{"formula": "HfN4Y3", "sg": "Cmmm", "xc": "r2SCAN", "volume [A^3/atom]": 13.7}
{"formula": "marcasite-type CoTe2", "xc": "r2SCAN", "volume [A^3/atom]": 22.4, "experimental value": "volume 21.60 Å³/atom (diffraction)"}
{"formula": "GeO4Ti", "sg": "I-4m2", "xc": "r2SCAN", "volume [A^3/atom]": 11.0}
{"formula": "Sr2AuP", "sg": "P21/m", "xc": "r²SCAN+rVV10", "volume [A^3/atom]": 27.4}
{"formula": "beta-CeOPZn", "xc": "r2SCAN", "volume [A^3/atom]": 17.9}
{"formula": "BaIrO6Ru", "sg": "P312", "xc": "r2SCAN", "volume [A^3/atom]": 15.0}
{"formula": "Li2GeO3", "sg": "Cmc21", "xc": "r2SCAN", "volume [A^3/atom]": 10.6, "experimental value": "volume 10.66 Å³/atom (diffraction)"}
{"formula": "Mg3CdS4", "sg": "P-43m", "xc": "r2SCAN", "volume [A^3/atom]": 23.3}
{"formula": "S2SeZr", "sg": "P2_1/m", "xc": "r²SCAN+rVV10", "volume [A^3/atom]": 22.3}
{"formula": "RuAl2", "sg": "Fddd", "xc": "r2SCAN", "volume [A^3/atom]": 13.7}
{"formula": "Cu2SiSe3", "sg": "Cc", "xc": "r2SCAN", "volume [A^3/atom]": 20.7}
{"formula": "F10Sr3Zr", "sg": "Cmcm", "xc": "r2SCAN", "volume [A^3/atom]": 13.8}
{"formula": "AlF3", "sg": "P4/nmm", "xc": "r2SCAN", "volume [A^3/atom]": 11.7, "experimental value": "volume 11.63 Å³/atom (diffraction)"}
{"formula": "C4Ca2FeMgO12", "sg": "P-1", "xc": "r²SCAN+U", "volume [A^3/atom]": 10.8}
{"formula": "La2TiVO6", "sg": "P21/c", "xc": "r²SCAN+U", "volume [A^3/atom]": 12.4}
{"formula": "LiBa2ReN4", "sg": "P21/m", "xc": "r2SCAN", "volume [A^3/atom]": 17.3}
{"formula": "CdCl8Na6", "sg": "Fm-3m", "xc": "r2SCAN", "volume [A^3/atom]": 23.5}
{"formula": "Fe8Mn3O16Zn", "sg": "R3m", "xc": "r²SCAN+U", "volume [A^3/atom]": 11.0}
{"formula": "Cu2MgS3SeSi", "sg": "Cm", "xc": "r2SCAN", "volume [A^3/atom]": 19.4}
{"formula": "ordered Mg0.75Cd0.25O", "sg": "Pmn2_1", "xc": "r2SCAN", "volume [A^3/atom]": 12.8}
{"formula": "BrNZn2", "sg": "Pna2_1", "xc": "r2SCAN", "volume [A^3/atom]": 18.0}
{"formula": "β-CrHgO4", "xc": "r2SCAN", "volume [A^3/atom]": 15.0}
{"formula": "CaLa2S2F4", "sg": "I4/mmm", "xc": "r2SCAN", "volume [A^3/atom]": 17.2}
{"formula": "Ag2Al2TeS3", "sg": "C2", "xc": "r2SCAN", "volume [A^3/atom]": 23.3}